{"formula": "Rh4PtAl5", "sg": "P4/mmm", "xc": "r2SCAN", "theoretical energy band gap [eV]": 0.00}
{"formula": "MgHgZn2Te3Se", "sg": "P1", "xc": "PBEsol", "theoretical energy band gap [eV]": 0.78}
{"formula": "ordered BaSe0.5Te0.5", "sg": "Pmmn", "case": "(001) surface, 9.6 Å thick", "xc": "HSEsol", "theoretical energy band gap [eV]": 2.14}
{"formula": "Cs2InBr4Cl", "sg": "I4mm", "xc": "PBE0", "theoretical energy band gap [eV]": 4.65}
{"formula": "SbSe", "sg": "C2/m", "xc": "rev-vdW-DF2", "theoretical energy band gap [eV]": 0.00}
{"formula": "LaSc5Rh4", "sg": "P4/mmm", "case": "(110) surface, 9.1 Å thick", "xc": "optB88-vdW", "theoretical energy band gap [eV]": 0.00}
{"formula": "Li2SnI4", "sg": "C2/m", "xc": "HSEsol", "theoretical energy band gap [eV]": 2.42}
{"formula": "Ba4Sn2Bi5", "sg": "P2/m", "xc": "HISS", "theoretical energy band gap [eV]": 0.00}
{"formula": "Pb2CdI6", "sg": "P-31m", "case": "sheet, 1 layer", "xc": "HSE12", "theoretical energy band gap [eV]": 3.64}
{"formula": "Mg6Te5Se", "sg": "C2/m", "xc": "PBEsol", "theoretical energy band gap [eV]": 0.52}
{"formula": "LaYMn2Al6", "sg": "Fm-3m", "xc": "M06-SX", "theoretical energy band gap [eV]": 0.00}
{"formula": "Ga2AlSb3", "sg": "Cmc2_1", "case": "(100) surface, 6.5 Å thick", "xc": "HSE06", "theoretical energy band gap [eV]": 1.17}
{"formula": "TiCu2", "sg": "Cmcm", "case": "(010) surface, 6.8 Å film", "xc": "HSEsol", "theoretical energy band gap [eV]": 0.00}
{"formula": "HfZrSn2Se8", "case": "nanosheet", "xc": "vdW-DF3-opt2", "theoretical energy band gap [eV]": 0.00}
{"formula": "Ni5SnSe2", "sg": "I4/mmm", "xc": "HSEsol", "theoretical energy band gap [eV]": 0.00}
{"formula": "ScS", "sg": "P6_3/mmc", "xc": "HSE06", "theoretical energy band gap [eV]": 0.00, "experiment": "ScS (Fm-3m): band gap 0 eV (a metal, no gap)"}